{"formula": "Li3Al2H8(BH4)", "sg": "P1", "xc": "r2SCAN meta-GGA", "r2SCAN high-frequency relative permittivity": 2.38}
{"formula": "monoclinic lithium iron chromium oxide (Li3Fe2CrO6)", "sg": "C2/m", "xc": "r²SCAN+U", "mass density [g/cm³]": 4.31, "E_compound − E_competing phases [meV per atom]": 17}
{"formula": "rhombohedral sodium rhenium oxide (NaReO3)", "sg": "R-3c", "xc": "r2SCAN meta-GGA", "E_form [eV/atom]": -1.85}
{"formula": "2H-CuScO2", "sg": "P63/mmc", "xc": "r2SCAN meta-GGA", "K_0 [GPa]": 150}
{"formula": "orthorhombic Ca2Co2SiC", "sg": "Immm", "xc": "r2SCAN meta-GGA", "magnetization M [μB per atom]": 0.00}
{"formula": "tetragonal yttrium iron carbide (YFeC)", "sg": "I4/mmm", "xc": "r2SCAN meta-GGA", "magnetization M [μB per atom]": 0.00}
{"formula": "monoclinic LiCoPO4", "sg": "Pc", "xc": "r²SCAN+U", "E_form [eV/atom]": -2.24}
{"formula": "orthorhombic barium manganese iron antimonide (Ba2Mn3FeSb4)", "sg": "Cmme", "xc": "r2SCAN meta-GGA", "E_form [eV/atom]": -0.64}
{"formula": "spinel CdIn2O4", "sg": "Fd-3m", "xc": "r²SCAN+U", "magnetization M [μB per atom]": 0.00}
{"formula": "cubic Co-Be compound CoBe2", "sg": "Fd-3m", "xc": "DFT (PBE)", "atomic volume [Å3/atom]": 8.2}
{"formula": "KHSeO3", "sg": "P-1", "experiment": "KHSeO3 (phase not stated): formation enthalpy = -773.49 kJ/mol (polycrystal, 298.15 K, solution calorimetry)", "xc": "r2SCAN meta-GGA", "E_form [eV/atom]": -1.29}
{"formula": "Na2RhAs", "sg": "Cmcm", "xc": "r2SCAN meta-GGA", "magnetization M [μB per atom]": 0.36}
{"formula": "rhombohedral gallium chromium vanadium oxide (GaCrV2O6)", "sg": "R3", "xc": "r²SCAN+U", "atomic volume [Å3/atom]": 10.0}
{"formula": "monoclinic CoO2H", "sg": "C2/m", "case": "NSP calculation", "xc": "r²SCAN+rVV10", "E_form [eV/atom]": -1.29}
{"formula": "orthorhombic potassium manganese sulfide (K2MnS2)", "sg": "Ibam", "experiment": "ordered moment = 2.279 μB (orthorhombic K2MnS2 type, single crystal, for Mn, 4 K, single-crystal neutron diffraction)", "xc": "r²SCAN+rVV10", "max. atomic moment [Bohr magnetons]": 4.03, "μ_0M [T]": 0.00, "energy change from FM to the most stable non-FM ordering [meV per magnetic atom]": -215}
{"formula": "monoclinic AgSbS2", "sg": "C2/c", "experiment": "AgSbS2 (phase not stated): formation enthalpy = -103 kJ/mol, or -0.267 eV/atom (298 K, EMF)", "xc": "r²SCAN+rVV10", "E_form [eV/atom]": -0.26}
{"formula": "monoclinic potassium beryllium hydride (KBe2H5)", "sg": "C2", "xc": "a fit to the RPA's screening (on r²SCAN's bands)", "screening parameter μ [Å⁻¹]": 1.22}
{"formula": "monoclinic thallium bismuth iodide (Tl3BiI6)", "sg": "C2/m", "xc": "r²SCAN+rVV10", "magnetization M [μB per atom]": 0.00}
{"formula": "orthorhombic sodium copper aluminum arsenide (Na2CuAlAs2)", "sg": "Ibam", "xc": "r2SCAN meta-GGA", "r2SCAN high-frequency relative permittivity": 8.75}
{"formula": "hexagonal Lu2Si3O9", "sg": "P-62m", "xc": "HSE06 hybrid DFT", "calculated band-gap energy [eV]": 5.99}
{"formula": "cubic nickel oxide (NiO2)", "sg": "Pa-3", "xc": "r²SCAN+rVV10", "atomic volume [Å3/atom]": 8.8}
{"formula": "monoclinic ScIBr2", "sg": "C2/m", "xc": "rev-vdW-DF2", "E_form [eV/atom]": -1.60}
{"formula": "LaGeSb", "sg": "Cmcm", "xc": "r2SCAN meta-GGA", "calculated band-gap energy [eV]": 0.00}
{"formula": "orthorhombic cesium silver zirconium telluride (CsAgZrTe3)", "sg": "Cmcm", "xc": "r²SCAN+rVV10", "calculated band-gap energy [eV]": 0.00}